Computed values

## Zn3Cd2In2S8 (F222), -1.2% biaxial strain in the (001) plane
DFT (PBEsol) results
volume: 22.3 Å³/atom

## Sb2 Se2 Te1 (R3m, no. 160), uniaxially strained by -2% along [0001]
r2SCAN+D3(BJ) results
volume: 28.5 Å³/atom
expt.: unstrained Sb2 Se2 Te1 (R3m): volume 28.79 Å³/atom (diffraction)